Calculated properties

Ti3Nb3Si4 (Amm2); r2SCAN; V/N: 15 Å³/atom
CaLaCd2 (Fm-3m); WC; V/N: 28 Å³/atom
LaCu4 (I4/mmm); HSE06; V/N: 17 Å³/atom [experiment: LaCu4 (I-4m2): volume = 16.92 Å³/atom (diffraction)]
Cs2Al2P2S (C2/m), -1% biaxial strain in the (001) plane; r2SCAN; V/N: 28 Å³/atom